Computed values

Formula	Symmetry	System	Functional	Remark	Result	measured
1T-niobium disulfide	-	-	r2SCAN+D3(BJ)	-	a 3.371 angstrom; unit-cell parameter c 5.892 angstrom; crystallographic density Dx 4.496 g/cm3; mean distance to the closest neighbouring atom 2.473 angstrom; mean interatomic distance between sulfur and its 3 nearest neighbouring atoms 2.473 angstrom	NbS2 (P-3m1): a = 3.42, c = 5.938 Å (film, 293 K, synchrotron powder XRD); NbS2 (rhombohedral, R3m): density = 4.4 g/cm³ (298 K)
TiNb2Si6	C222, #21	(0 0 1)-oriented surface, 6.6 Å thick layer	PBEsol	-	specific surface energy 2.47 J m-2	-
SrCa3Zn8	Cm, #8	neutral interstitial N atom, 36-atom host supercell, chemical potentials taken from the elemental phases	r²SCAN	-	E_f -0.29 eV	-
Sr3Bi2S4Te2	R-3m, #166	neutral Bi-on-Te antisite, periodic cell with 33 atoms	rev-vdW-DF2	doubtful: the moment doesn't fit the electron count, so bands are partly filled on this k-mesh	computed widest DOS gap near the Fermi level EF 0.736 eV; computed HOMO-LUMO energy gap ΔEHL 0.000 eV	-
Rh2MoO6	P42/mnm, #136	(0 0 1)-oriented surface, 13.5 Å thick layer	r²SCAN	-	WF 4.21 eV	-
Y8Ag2Ga	C2/m, #12	(1 1 0)-oriented surface, 9.8 Å thick layer	LDA	-	density of states N(E) averaged over approximately EF ± 0.2 eV 1.332 states/eV per atom	-
Ba4SbAs3	P1, #1	-	PET-OMat-S (machine-learned potential)	-	VRH shear modulus G 14.14 GPa; polycrystalline Young's modulus (Hill) 36.41 GPa; largest normal-mode wavenumber at the simulation cell's Brillouin-zone center 212.9 cm-1; enthalpy of mixing ΔH_mix from the C2/m end members BaSb and BaAs 16.77 meV/atom; ν (Hill average) 0.288; polycrystalline P-wave velocity 3.038 km/s	-
Ta2MoSi2C5	P3m1, #156	Ga at the Si position (site 1 of 2), 1 in every 8 substituted	r²SCAN	-	a 3.237 angstrom; unit-cell parameter c 13.71 angstrom; average distance from the dopant site to its 4 nearest neighbors 2.054 angstrom; volume change per atom 0.752 %	-
LiAcSbH	P3m1, #156	neutral interstitial O atom, periodic cell with 32 atoms	r²SCAN	-	maximum atomic displacement in the host lattice 0.938 angstrom	-
Cs3Li3As2	R-3m, #166	Te at the As position, 1 in every 8 substituted	WC	doubtful: it includes the strain energy of another functional's geometry	substitutional energy -0.56 eV	-
zinc-blende indium antimonide	-	Rh at the In position, 1 in every 16 substituted	PBEsol+U+SOC	doubtful	total magnetization of the cell 0.880 μB; largest local magnetic moment (spin contribution) 0.274 μB; maximum magnitude of the site-projected orbital moment 0.069 μB	-
YCoGa	P-62m, #189	(10-10)-oriented surface, 6.0 Å thick layer	HSE06	doubtful: it includes the strain energy of another functional's geometry	specific surface energy 1.47 J m-2	-
Mg3HfNi4	P4/mmm, #123	neutral interstitial H atom, periodic cell with 32 atoms	HSE06	-	density of states N(E) averaged over approximately EF ± 0.4 eV 0.430 states/eV per atom	-
Ga2Te5 (digallium pentatelluride)	I4/m, #87	-	r²SCAN	doubtful	hole effective mass mh* harmonically averaged over directions 0.470 m0	-
TaRh2	-	(001)-oriented slab, thickness ≈ 12 Å, Ni substituted for the outermost Rh	HSE06	-	WF 3.81 eV	-
CsCrTe2	R-3m, #166	-	SevenNet-0 (machine-learned potential)	-	volume per atom 33.8 Å³ per atom	-
tetragonal ZnV2O4	-	-	vdW-DF2	-	density of states N(E) averaged over approximately EF ± 0.4 eV 0.626 states/eV per atom; largest local magnetic moment (spin contribution) 1.636 μB	ordered moment = 0.65 μB (for V, 1.8 K, neutron powder diffraction)
InAl4P5	I-4, #82	-	AM05	doubtful	electron band mass 0.33 m0	-
InAl3As4	P3m1, #156	(11-20)-oriented surface, 8.2 Å thick layer	HLE16	-	CBM depth below vacuum 4.41 eV	-
Ag4Co3IrTe8	R-3m, #166	-	MACE-MPA-0 (machine-learned potential)	doubtful: the cell and its end members may not have kept one structure	enthalpy of mixing ΔH_mix from the R-3m end members AgIrTe2 and AgCoTe2 12.80 meV/atom	-
SiO2 (silica)	C2/m, #12	-	DD-r2SCANH	-	computed Eg 9.88 eV	SiO2 (phase not stated): band gap = 9.1 eV (298 K)
TiCoNiGa	F-43m, #216	-	MACE-MPA-0 (machine-learned potential)	-	VRH shear modulus G 55.62 GPa; polycrystalline Young's modulus (Hill) 151.1 GPa; C11 203.9 GPa; C12 165.5 GPa; C44 109.2 GPa; ν (Hill average) 0.359	-
In3Al2N2P3	R3m	(11-20) surface, 7.6 Å film	rMS-RPBEl	-	ionization energy 5.34 eV	-
NiV2S4	C2/m, #12	(0 1 0)-oriented surface, 4.8 Å thick layer	PBEsol	-	density of states N(E) averaged over approximately EF ± 0.2 eV 0.544 states/eV per atom	-